Compound & Space group & Case & experimental value & Functional & Remark & Result \\
\hline
NaCO2 & P21/c & +1% uniaxial strain along [010] & - & LDA & - & mean electron mass 2.66 m_e \\
Ti$_{3}$Si$_{5}$C$_{8}$ & P$\bar{4}$ & - & - & LDA & - & volume 11.1 Å³/atom \\
Hg$_{2}$SeTe & P$\bar{4}$m2 & +3.6% shear strain between [110] and [001] & - & GGA-PBE & - & mean distance to the nearest neighbour 2.763 Å; shortest distance from Te to its first shell of neighbours 2.841 Å; longest distance from Te to its first shell of neighbours 2.874 Å \\
NbPb$_{2}$ScO$_{6}$ & Amm2 & -3% biaxial strain in the (100) plane & - & GGA-PBE & doubtful & mean electron mass 1.00 m_e \\
Zn$_{2}$MnO$_{3}$ & Cm & on the lattice of CoZn2O3 & - & GGA-PBEsol & - & theoretical band gap 0.00 eV \\
Cu$_{3}$GeO$_{4}$ & Cm & - & - & rev-vdW-DF2 & - & mean distance from the Cu site to its 4 nearest neighbours 2.018 Å \\
CoPdPt$_{2}$Si$_{4}$ & Pm & - & - & PET-OMat-S (machine-learned potential) & - & energy of formation -0.60 eV/atom \\
ZnMn$_{5}$O$_{8}$ & F$\bar{4}$3m & - & - & PBE+U & - & lattice constant a 8.651 Å \\
NiPtFeMn & P4mm & - & - & LDA & - & density of states within about 0.2 eV of the Fermi level 0.914 states/eV per atom; mean Fermi velocity 3.075 10⁵ m/s; spin polarisation near the Fermi level -25.74 %; largest spin moment on one atom 3.215 μB \\
Hf$_{2}$PbBaO$_{6}$ & P4/mmm & - & - & r²SCAN & - & mean electron mass 0.82 m_e \\
SnBr4 & P21/c & +0.75% shear strain between [010] and [001] & - & rev-vdW-DF2 & - & energy relative to the unstrained cell 0.028 meV/atom; shear stress 0.034 GPa \\
Sn$_{2}$Al$_{2}$Ba$_{3}$ & Immm & +2.4% biaxial strain in the (001) plane & unstrained Sn2Al2Ba3 (Immm): volume 35.41 Å³/atom (diffraction) & GGA-PBEsol & - & volume 35.8 Å³/atom \\
Ti3Ag & Pm-3m & +1% biaxial strain in the (001) plane & - & GGA-PBEsol & - & density of states within about 0.2 eV of the Fermi level 1.870 states/eV per atom; mean Fermi velocity 1.565 10⁵ m/s \\
wurtzite beryllia & - & +3% uniaxial strain along [0001], other dimensions held & unstrained BeO (P63mc): band gap 10.59 eV (ground-state structure, not zinc-blende; at Γ) & GW (G0W0@PBE) & - & theoretical band gap 9.91 eV \\
AlZnRe$_{2}$Mo$_{2}$ & Cm & +3.6% biaxial strain in the (100) plane & - & GGA-PBEsol & - & density of states within about 0.2 eV of the Fermi level 0.625 states/eV per atom; energy relative to the unstrained cell 36.81 meV/atom; mean in-plane stress, positive in tension 11.02 GPa \\
TiSiO$_{4}$ (titanium orthosilicate) & P6$_{3}$mc & +1% biaxial strain in the (0001) plane, other dimensions held & - & GGA-PBE & - & energy relative to the unstrained cell 3.130 meV/atom; mean in-plane stress, positive in tension 2.345 GPa \\
AlGa$_{2}$In$_{2}$Sb$_{5}$ & C222 & - & - & PET-OMAD-S (machine-learned potential) & - & volume 31.0 Å³/atom \\
Li5Cr4FeO10 & R-3m & - & - & r²SCAN & - & largest spin moment on one atom 4.120 μB \\
NbS$_{2}$ (niobium disulphide) & P$\bar{3}$m1 & at 8 GPa & NbS2 (phase not stated) at ambient pressure: band gap 0 eV (a metal, no gap) & GFN1-xTB (tight binding) & - & theoretical band gap 0.00 eV \\
YAlO$_{3}$ (yttrium orthoaluminate) & R$\bar{3}$c & on the lattice of LaAlO3 & - & HSE06@PBE & - & theoretical band gap 6.95 eV \\
AlSc2N3 & P-3m1 & - & - & r²SCAN & - & volume 10.4 Å³/atom \\
GaAl2Sb3 & Imm2 & -2% uniaxial strain along [010] & - & GGA-PBE & - & longest distance from Ga to its first shell of neighbours 2.693 Å; mean transverse strain 0.469 % \\
Fe8Co5Pd3 & Cmm2 & +3% biaxial strain in the (001) plane & - & GGA-PBE & - & lattice constant a 5.689 Å; lattice constant b 8.663 Å; lattice constant c 8.360 Å; density 8.550 g/cm³; mean distance to the nearest neighbour 2.451 Å; shortest distance from Fe to its first shell of neighbours 2.392 Å \\
HfC & Fm-3m & on the lattice of HfN & unstrained HfC (NaCl type, Fm-3m): Debye temperature 552 K (from elastic constants); unstrained HfC (rock salt, Fm-3m): Poisson's ratio 0.17 & GGA-PBE & - & Poisson's ratio (Hill average) 0.222; longitudinal speed of sound in a polycrystal 6.715 km/s; transverse speed of sound in a polycrystal 4.012 km/s; elastic Debye temperature 581.2 K \\